| crystal | space group | system | method | remark | result | expt. |
|---|---|---|---|---|---|---|
| orthorhombic TaWMo2Se8 | Pmm2 | - | optB88-vdW | doubtful | N(E) within ~0.4 eV of EF 0.272 states/eV per atom | - |
| rhombohedral InAlSb2 | R3m | - | PW91 | - | calculated energy gap 0.23 eV | - |
| trigonal Pt2In3 | P-3m1 | - | PW91 | - | N(E) within ~0.2 eV of EF 0.257 states/eV per atom | - |
| trigonal AlBN2 | P3m1 | under 20 GPa | HSE06@PBE | - | calculated energy gap 5.19 eV | - |
| monoclinic YSc4In3N8 | Pm | biaxially strained by -2% in the (001) plane | HSE06 | - | calculated minimum direct energy gap 2.201 eV | - |
| zinc-blende CdS | F-43m | - | PET-OMAD-S (machine-learned potential) | - | average volume per atom 24.7 Å³ per atom | volume 24.81 Å³/atom (diffraction) |
| HfSnTe4 | - | 2D slab | PBE | - | N(E) within ~0.2 eV of EF 0.306 states/eV per atom | - |
| hexagonal MoAl5 | P6_322 | - | PBE | - | D_calc 4.129 g/cm^3; average nearest-neighbor distance 2.756 Å; unit-cell edge length a 4.912 Å; lattice parameter c 8.885 Å; mean distance between the molybdenum site and the 12 closest atoms 2.794 Å | a = 4.912, c = 8.86 Å (diffraction); MoAl5 (phase not stated): density 3.981 g/cm³ (X-ray) |
| monoclinic Sn2Si4CGe5 | Cm | - | PET-MAD-S 1.6 (machine-learned potential) | - | lowest optical phonon frequency at Γ (imaginary shown as negative) 54.38 cm-1 | - |
| ZrGeSi2O8 | Cmm2 | - | SevenNet-0+D3(BJ) (machine-learned potential) | - | E_f -2.53 eV atom⁻¹ | - |
| LiErSe2 | R-3m | +2.4% biaxial strain in the (0001) plane, other dimensions held | HSEsol | - | net magnetic moment μ 0.75 μ_B/atom | - |
| jadeite (NaAlSi2O6) | - | biaxially strained by +1.5% in the (001) plane | PBE | - | calculated minimum direct energy gap 5.056 eV | - |